DFT results

| formula | symmetry | case | method | cell volume per atom [Å3/atom] | measured |
|---|---|---|---|---|---|
| Hf3RhFe2Al3 | P-62m, #189 | - | PBEsol | 15.5 | - |
| β-HgS | - | - | r2SCAN | 26.2 | volume 25.05 Å³/atom (diffraction) |
| IrAl2 | Fm-3m, #225 | - | MACE-MPA-0 (machine-learned potential) | 17.0 | - |
| C10H4P2S2 | P2_1/c, #14 | - | r2SCAN+D4 | 14.8 | - |
| monoclinic In2Ge2O7 | - | - | PBEsol | 13.0 | volume 12.73 Å³/atom (300 K, diffraction) |
| GeSi6C7 | Imm2, #44 | - | HSE06 | 10.5 | - |
| PdZnO2 | R-3m, #166 | - | r2SCAN | 11.5 | - |
| MnFe3Al4 | P4/mmm, #123 | - | PBEsol | 11.8 | - |
| InGaAsSb | P4/mmm, #123 | - | OFR2 | 23.1 | - |
| Fe2RhCo2NiGa2 | P-4m2, #115 | - | HSE06 | 12.5 | - |
| Cs2TlScCl6 | P4/mmm, #123 | - | PET-OMAD-S (machine-learned potential) | 32.2 | - |
| C15 ZrFe2 | Fd-3m | -1% biaxial strain in the (001) plane | EAM (force field) | 13.5 | unstrained ZrFe2 (Fd-3m): volume 14.83 Å³/atom (diffraction) |
| MnFeHfSn2 | I-4m2, #119 | - | HSE06 | 19.7 | - |
| Rb2SiSb2 | Ibam, #72 | - | PBEsol | 38.1 | - |
| Zr2Si | I4/mcm, #140 | +1.5% [001] uniaxial strain | MACE-MPA-0 (machine-learned potential) | 19.5 | unstrained Zr2Si (I4/mcm): volume 19.29 Å³/atom (diffraction) |
| Al2Ni | I4/mcm, #140 | - | r2SCAN | 13.6 | - |